compound	symmetry	functional	V/N [Å³ per atom]	experiment
CsScBr<sub>4</sub>	I4<sub>1</sub>/a	PBE	45	-
Sr3Mn3BiP3	Fmmm	r2SCAN	25	-
MgH(BH4)	Pbcm	r2SCAN	12	-
GdRh<sub>2</sub>SiB	I4mm	r2SCAN	15	-
NaMn<sub>3</sub>O<sub>6</sub>	P1	r2SCAN	11	-
Be<sub>5</sub>B<sub>2</sub>	I4<sub>1</sub>/amd	PBE	7	-
BaCdSi<sub>4</sub>S<sub>10</sub>	I-4	r²SCAN+rVV10	29	-
Na3SbS4	I-42m	r2SCAN	29	Na3SbS4 (P-421c): volume 23.39 Å³/atom (diffraction)
NiAs-type TiSb	-	r2SCAN	22	volume 22.91 Å³/atom (diffraction)
NaLi<sub>2</sub>AlF<sub>6</sub>	R3	r2SCAN	10	-
orthorhombic CeCo2Ni3	Cmmm	r2SCAN	14	-
CsN<sub>5</sub>	I4cm	r2SCAN	18	-
KIrCl2F4	C2/c	r2SCAN	20	-
LiCrTcO<sub>4</sub>	P2<sub>1</sub>	r²SCAN+U	10	-
Rb2HgF2	P4/nmm	r2SCAN	25	-
Mn<sub>2</sub>F<sub>7</sub>	P2<sub>1</sub>	r²SCAN+U	12	-